InMo2O2 (R-3m) was studied in r²SCAN, where its volume per atom equals 13.8 Å^3/atom.
Cu2ZnGe2 (R-3m) was studied in r²SCAN, where its volume per atom equals 16.4 Å^3/atom.
Within GGA-PBEsol, Li2CuScN2 (R-3m) is found to have a volume per atom of 10.1 Å^3/atom.
Within r²SCAN, ZrNb2N2 (P63/mmc) is found to have a volume per atom of 13.0 Å^3/atom.
Within r2SCAN+U, BaFe4O7 (P63/m) is found to have a volume per atom of 13.3 Å^3/atom. Experimentally, it has a volume of 13.27 Å³/atom (diffraction).
Within r²SCAN, Sr3MgSi8 (P-3m1) is found to have a volume per atom of 24.1 Å^3/atom.
Within r²SCAN, W3Ge (P4/nmm) is found to have a volume per atom of 15.5 Å^3/atom.
Ti2Mn3Ga (P63/mmc) was studied in GGA-PBEsol, where its volume per atom equals 12.7 Å^3/atom.
Within r²SCAN, BaMgSn2Se6 (P-1) is found to have a volume per atom of 33.8 Å^3/atom.
HfP2Se6 (R3) was studied in r2SCAN+rVV10, where its volume per atom equals 26.8 Å^3/atom.
Within r²SCAN, PtInSi (P4/nmm) is found to have a volume per atom of 18.6 Å^3/atom.
LiGaSi2 (Imm2) was studied in r²SCAN, where its volume per atom equals 17.5 Å^3/atom.
BaLaMn2O5 (P4/nmm) was studied in r2SCAN+U, where its volume per atom equals 13.9 Å^3/atom.
Within r²SCAN, LaYCrO6 (P2/c) is found to have a volume per atom of 13.2 Å^3/atom.
Within r²SCAN, half-Heusler NbFeSb is found to have a volume per atom of 17.3 Å^3/atom.
PtSi2As4 (R-3) was studied in r2SCAN+rVV10, where its volume per atom equals 20.9 Å^3/atom.
Within r2SCAN+rVV10, LaAgMgSe3 (P-1) is found to have a volume per atom of 23.4 Å^3/atom.
MgAuInS2 (C2/m) was studied in r2SCAN+rVV10, where its volume per atom equals 19.9 Å^3/atom.
MnRhZrO5 (Cc) was studied in r2SCAN+U, where its volume per atom equals 11.4 Å^3/atom.
Within r²SCAN, V3W2B4C3 (P-6m2) is found to have a volume per atom of 8.8 Å^3/atom.
VMoCoAgZnSi (P1) was studied in r²SCAN, where its volume per atom equals 13.8 Å^3/atom.
Ag2PtMoTe6 (P21/c) was studied in r2SCAN+rVV10, where its volume per atom equals 26.5 Å^3/atom.
Within r²SCAN, MnAu2Sn3 (P3m1) is found to have a volume per atom of 24.5 Å^3/atom.
HfMoO5 (P21/c) was studied in HSE06+D3, where its volume per atom equals 12.0 Å^3/atom.
Within r2SCANh, AgBI4 (I-4) is found to have a volume per atom of 37.3 Å^3/atom.
Within r2SCAN+U, Mo3ReO12 (P21) (ISPIN = 1) is found to have a volume per atom of 13.3 Å^3/atom.
Within r2SCAN+rVV10, PbSn6GeS8 (Pm) is found to have a volume per atom of 24.4 Å^3/atom.
Hf2WO7 (P-1) (ISPIN = 1) was studied in r2SCAN+rVV10, where its volume per atom equals 11.9 Å^3/atom.
LiCuO2 (I41/a) was studied in r2SCAN+U, where its volume per atom equals 9.1 Å^3/atom.
Within r²SCAN, Nd4Ru2O9 (P-4) is found to have a volume per atom of 14.6 Å^3/atom.
Within r²SCAN, Sc4B3Bi (P-1) is found to have a volume per atom of 16.6 Å^3/atom.
Within r2SCAN+rVV10, HgBeTe2 (P42/m) is found to have a volume per atom of 32.2 Å^3/atom.